According to non-SCC DFTB+LJ (tight binding), CH4 (C2/c, #15) (at 4 GPa) has a computed E_g^dir of 20.20 eV. According to r²SCAN+D4, In3Al4P4As3 (R3m) has a computed E_g^dir of 1.466 eV. At the DFT-HSE06 level, Cu2GeSe3 (Imm2, #44) (on the lattice of Cu2GeS3) (remark: doubtful) shows a computed E_g^dir of 0.498 eV. In the lab, unstrained Cu2GeSe3 (Cc) shows a band gap of 0.81 eV (300 K, optical absorption edge). At the r²SCAN+D3(BJ) level, GaAl2N3 (Imm2, #44) (at 20 GPa) shows a computed E_g^dir of 4.029 eV. Experiment gives GaAl2N3 (alloy, P63mc) a band gap of 4.87 eV (film, optical transmittance and reflectance). At the LC-ωPBE level, Pb4STe3 (C2/m) shows a computed E_g^dir of 4.783 eV. According to vdW-DF-cx, LuScTe2BrCl (Pmm2, #25) (+3% biaxial strain in the (001) plane) has a computed E_g^dir of 1.139 eV. According to DFT-r2SCAN, InGa3Al2P6 (Cm, #8) has a computed E_g^dir of 1.914 eV. At the r²SCAN0 level, Rb2InScS4 (P-3m1, #164) shows a computed E_g^dir of 4.186 eV. According to DFT-HSE06, RbKAuBi (Ama2, #40) has a computed E_g^dir of 1.421 eV, a hole conductivity effective mass (directional harmonic mean) of 1.063 m₀, a G_Hill of 6.36 GPa, an E_VRH of 16.68 GPa, a VRH Poisson's ratio of 0.310 and a v_L (polycrystal) of 2.008 km s⁻¹. At the HISS level, Hg3S2Te (Imm2, #44) shows a computed E_g^dir of 0.233 eV. At the DFT-HSE06 level, Mg2HgZn2Te5 (R3m, #160) (at 2 GPa) shows a computed E_g^dir of 1.574 eV. According to DFT-HSE06, SrAg2S2 (I4_1/amd, #141) (-1% uniaxial strain along [110]) has a computed E_g^dir of 3.024 eV, an E_strain of 0.260 meV atom⁻¹ and a stress along the uniaxial loading direction (positive for tension) of -0.345 GPa. At the DD-r²SCANH level, Ca3Tl3SeS2Cl3 (Cm, #8) (+1% uniaxial strain along [100]) shows a computed E_g^dir of 4.257 eV. At the HSEsol level, HfZrO4 (Pmn21) shows a computed E_g^dir of 4.560 eV. At the DFT-r2SCAN level, PbHg2MgTe4 (I-4) (on the lattice of CdHg2MgTe4) shows a computed E_g^dir of 1.598 eV. According to DFT-r2SCAN, Al3B2As5 (Imm2) has a computed E_g^dir of 1.132 eV.